r2SCAN with spin–orbit coupling run on Ge3 Li1 Sr2 (Fmmm, no. 69) (remark: The undoped crystal's own electrons and holes change the coefficient by 10 μV/K or more up to 10²⁰ per cm³ at 300 K, up to 10²¹ at 600 K and up to 10²¹ at 900 K, and the second set's often at heavier doping and lower temperature too. Those values, of which some even have their sign reversed, hang on the overlap, and on giving electrons and holes the same relaxation time. r2SCAN can close a real gap. HSE06 gives these bands no gap) finished: intrinsic Seebeck coefficient at 300 K = -7 μV/K, intrinsic Seebeck coefficient at 600 K = -19 μV/K, intrinsic Seebeck coefficient at 900 K = -28 μV/K
r2SCAN and HSE06 run on spinel Co3Se4 finished: electronic dielectric constant = 13.6, ionic dielectric constant = 1.10, refractive index n = 3.68, birefringence δ = 0.000, electronic zero-frequency reflectivity R(0) = 0.328, electronic part of the polarisability (α_el) = 24.0 Å³ per formula unit
r2SCAN with spin–orbit coupling run on As1 Ga1 In1 P1 (R3m, no. 160), holes (remark: The undoped crystal's own electrons and holes change the coefficient by 10 μV/K or more up to 10¹⁸ per cm³ at 600 K and up to 10¹⁹ at 900 K, and the second set's often at heavier doping and lower temperature too. Those values, of which some even have their sign reversed, hang on the gap, and on giving electrons and holes the same relaxation time. r2SCAN usually makes a gap too narrow. HSE06 gives these bands a gap of 0.61 eV) finished: 300 K Seebeck coefficient when doped to 1e+18 carriers per cubic centimeter = 347 μV/K, 300 K Seebeck coefficient when doped to 1e+19 carriers per cubic centimeter = 182 μV/K, 300 K Seebeck coefficient when doped to 1e+20 carriers per cubic centimeter = 92 μV/K, 300 K Seebeck coefficient when doped to 1e+21 carriers per cubic centimeter = 30 μV/K
r2SCAN+rVV10 run on Ba2 Ca1 S4 Sr1 (P2/m, no. 10) finished: Ca a-axis RMS displacement at 298 K = 0.102 Å, RMS atomic displacement (Ca, b axis, 298 K) = 0.104 Å, rms vibrational amplitude of calcium in the c direction at 298 K = 0.098 Å, S a-axis RMS displacement at 298 K = 0.098 Å, RMS atomic displacement (S, b axis, 298 K) = 0.097 Å, rms vibrational amplitude of sulfur in the c direction at 298 K = 0.098 Å
r2SCAN meta-GGA run on Ca2 Mo1 O6 Zn1 (R3, no. 146) finished: gravimetric heat capacity at constant volume (298 K) = 0.584 J/(g K)
r2SCAN meta-GGA run on O4 Sr1 Y2 (Fd-3m, no. 227) finished: strongest infrared line wavenumber = 247 cm^-1, intensity of the strongest infrared line = 2079 km/mol, combined IR intensity of all vibrational modes = 5290 km/mol, frequency of the highest polar LO mode = 569 cm^-1
r2SCAN with spin–orbit coupling run on TlC3H2S (P-1, no. 2), electron transport finished: (S²σ/τ)_max at T = 300 K subject to abs(S) ≥ 100 μV/K = 9.9 ×10¹⁰ W/(m K² s)
r2SCAN meta-GGA run on Bi4 O11 V2 (Cm, no. 8) (remark: signs depend on the cell's orientation) finished: 53 component of the linear electro-optic tensor r = 1.15 pm/V, 13 component of the linear electro-optic tensor r = 1.09 pm/V, 31 component of the linear electro-optic tensor r = -0.72 pm/V, 21 component of the linear electro-optic tensor r = -0.03 pm/V
r2SCAN and r2SCAN+rVV10 run on Cl3 N3 Ti1 (P-1, no. 2) finished: frequency of the highest polar LO mode = 2232 cm^-1
r2SCAN meta-GGA run on farringtonite Mg3(PO4)2 (P21/c, no. 14), calculated at 300 K finished: cubic-to-harmonic force ratio in percent at classical thermal displacements = 13, percent 4-phonon contribution to τ⁻¹ of heat-carrying phonons = 8, wave-like tunneling share of κ_L in percent = 5
HSE06 hybrid DFT run on RbCON4H (P-1, no. 2) finished: electronic dielectric constant = 2.36, refractive index n = 1.54, birefringence δ = 0.223, electronic zero-frequency reflectivity R(0) = 0.045, electronic part of the polarisability (α_el) = 8.33 Å³ per formula unit
r2SCAN+rVV10 run on I2 Nb1 O1 (C2, no. 5), calculated at 300 K finished: median phonon mean free path for heat conduction = 36 nm, median phonon group velocity (heat-carrying modes) = 2.6 km s⁻¹, median phonon lifetime (heat-carrying modes) = 16 ps
r2SCAN meta-GGA run on Bi2 O10 Se3 (C2/c, no. 15) finished: phonon cut-off frequency ν_max = 914 cm^-1, maximum longitudinal phonon frequency at the Gamma point = 914 cm^-1, DOS-weighted average phonon frequency ω_av = 343 cm^-1, θ_D (from mean phonon frequency) = 658 K, widest phononic band gap = 72 cm^-1, zero-point energy correction = 63.8 meV/atom
HSE06 hybrid DFT run on S5 Sn1 Tb2 (Pbam, no. 55) finished: intrinsic a-axis conductivity normalised by the relaxation time τ at 600 K = 0.00044 ×10¹⁸ per Ω m s, intrinsic a-axis conductivity normalised by the relaxation time τ at 900 K = 0.016 ×10¹⁸ per Ω m s, intrinsic b-axis conductivity per unit relaxation time (σ_b/τ) at T = 600 K = 0.00078 ×10¹⁸ per Ω m s, intrinsic b-axis conductivity per unit relaxation time (σ_b/τ) at T = 900 K = 0.031 ×10¹⁸ per Ω m s, ratio of c-axis electrical conductivity to relaxation time at 600 K without doping = 0.00096 ×10¹⁸ per Ω m s, ratio of c-axis electrical conductivity to relaxation time at 900 K without doping = 0.038 ×10¹⁸ per Ω m s
r2SCAN+U run on Mo1 O11 P3 Si1 (R-3c, no. 167) finished: atomic volume = 13 Å3/atom [experimental value: volume = 12.78 Å³/atom (diffraction)]
r2SCAN+U and HSE06 run on Al1 Bi2 Fe1 O6 (R3, no. 146) finished: electronic dielectric constant = 5.64, ionic dielectric constant = 39.7, refractive index n = 2.38, birefringence δ = 0.080, electronic zero-frequency reflectivity R(0) = 0.166, electronic part of the polarisability (α_el) = 17.2 Å³ per formula unit